Computed values

[PBE0] In2AsP in P-4m2, tetragonal: calculated direct gap Eg,dir = 1.284 eV
[LAK] TaWO4 in P-421m, tetragonal, +3% strain along [100], no Poisson relaxation: calculated energy band gap = 0.00 eV
[GFN1-xTB (tight binding)] wurtzite gallium(III) arsenide in P63mc, hexagonal, (10-10) plane strained biaxially by -2%: total energy per atom referenced to zero strain = 6.930 meV per atom, mean in-plane normal stress in the tension-positive convention = -2.371 GPa
[MACE-MPA-0+D3(BJ) (machine-learned potential)] SiSe2 (silicon(IV) selenide) in I-42d, tetragonal: lowest optical phonon frequency at Γ (imaginary shown as negative) = 66.55 cm^-1
[r2SCAN+rVV10] Bi2O2Te (bismuth oxytelluride) in R3m, rhombohedral, external pressure of 4 GPa: calculated direct gap Eg,dir = 0.673 eV
[GGA-PBE] HfZr2TiO8 in P-42m, tetragonal, (001)-plane biaxial strain: +1.5%, cell clamped out of plane: total energy per atom referenced to zero strain = 6.798 meV per atom, mean in-plane normal stress in the tension-positive convention = 6.735 GPa
[r²SCAN] In2GaAlO6 in R3, rhombohedral, external pressure of 5 GPa: calculated energy band gap = 3.02 eV
[SevenNet-l3i5 (machine-learned potential)] Ta3NbO10 in Amm2, +0.8% biaxial strain in the (001) plane: total energy per atom referenced to zero strain = 1.189 meV per atom, mean in-plane normal stress in the tension-positive convention = 1.328 GPa
[vdW-DF-C09] paraguanajuatite (bismuth triselenide): ΔHf = -0.42 eV/atom; vs measured: formation enthalpy = -33.9 kcal/mol (298 K, free-energy function of solid estimated, Knudsen effusion)
[GGA-PBE] Ge4SSe2Te in Cm (remark: doubtful: it includes the strain energy of another functional's geometry): energy per atom referenced to the Pm-ordered phase with 22% unlike pairs = 0.427 meV per atom
[r²SCAN] Li2Co3NbO8 in R-3m, rhombohedral (remark: doubtful: it includes the strain energy of another functional's geometry): ΔHf = -1.90 eV/atom
[GGA-PBEsol] CoCu2 in C2/m, monoclinic: calculated energy band gap = 0.00 eV
[SevenNet-l3i5 (machine-learned potential)] Mg4Cu3O7 in R-3m, rhombohedral: volume = 9.6 A^3/atom
[SevenNet-0 (machine-learned potential)] CdMnS2 in I-42d (remark: without LO-TO splitting): highest optical phonon frequency at Γ = 277 cm^-1
[r2SCAN+D3(BJ)-ATM] TaNbRu2 in P4mm, tetragonal (remark: doubtful: it includes the strain energy of another functional's geometry): ΔHf = -0.31 eV/atom
[revTPSS] B2 IrAl in Pm-3m, cubic: volume = 13.4 A^3/atom
[LDA] Cr2As in P4/nmm, tetragonal: density of states within about 0.4 eV of the Fermi energy = 1.016 states/eV per atom, max. atomic spin moment ms = 0.957 μB; vs measured: ordered moment = 0.4 μB (Cu2Sb type, for Cr, site M(I))
[SCAN] RbLiTa2O6 in Pmm2, orthorhombic, uniaxial strain ε = +1% along [100]: average electron effective mass = 0.50 m₀
[SevenNet-l3i5+D3(BJ) (machine-learned potential)] Cu2InAlTe4 in I-4: stiffness matrix element C44 = 27.57 GPa, Voigt-Reuss-Hill Poisson ratio ν_VRH = 0.343, aggregate compressional wave velocity VP = 3.738 km/s, speed of sound (shear waves, polycrystal) = 1.830 km/s, elastic Debye temperature θD = 200.8 K
[GGA-PBEsol] W2NiCuAl4 in P4/mmm, tetragonal, (001) plane strained biaxially by +1.6%: lattice strain perpendicular to the (001) planes = -2.001 %
[PET-OMat-S (machine-learned potential)] cubic SrRuO3 in Pm-3m, at 6 GPa (remark: not the ground state): volume = 12.1 A^3/atom; vs measured: SrRuO3 (Pnma) at ambient pressure: volume = 12.08 Å³/atom (diffraction)
[r²SCAN] HfSn3O8 in Cmmm: D_calc = 8.447 g cm⁻³, nearest-neighbor distance averaged over all atoms = 2.183 Å, lattice constant a = 7.242 Å, unit cell dimension b = 10.14 Å, c-axis lattice parameter = 3.548 Å, average nearest-neighbor distance at the 8-coordinate Sn site = 2.197 Å
[SevenNet-0 (machine-learned potential)] HfVTi2O8 in Cmm2, orthorhombic: volume = 11.2 A^3/atom
[Stillinger-Weber (force field)] Cd4SSe2Te in Cm, monoclinic, uniaxial strain ε = -1% along [010]: total energy per atom referenced to zero strain = 0.627 meV per atom, uniaxial normal stress (compression negative) = -0.705 GPa